DFT results

Al3In2GaSe6Te3, sheet by DFT (PBEsol) (remark: doubtful) → electron affinity 4.83 eV
ZrSi7C8 in Pm by DFT (PBEsol) (remark: without LO-TO splitting) → highest zone-center phonon 879 cm⁻¹
HfGeCSi in P3m1 by PET-OMAD-S (machine-learned potential) (remark: without LO-TO splitting) → highest zone-center phonon 639 cm⁻¹
ZnTe in F-43m, +2% biaxial strain in the (001) plane by DFT (PBE) → energy relative to the unstrained cell 4.095 meV/atom, mean in-plane stress, positive in tension 1.137 GPa
W2S3Se in P-6m2 by SevenNet-0 (machine-learned potential) (remark: doubtful: it includes the strain energy of another functional's geometry) → formation energy -0.79 eV per atom
Li4CaCdSn2 in R-3m by r²SCAN+rVV10 (remark: doubtful: it includes the strain energy of another functional's geometry) → formation energy -0.42 eV per atom
ordered Sc0.625In0.375N in Pmm2 by r2SCAN meta-GGA (remark: doubtful: it includes the strain energy of another functional's geometry) → formation energy -1.34 eV per atom
MnB2SnO6 in R-3 by PBE+U → volume 10.5 Å³ per atom; vs observed: volume = 10.15 Å³/atom (diffraction)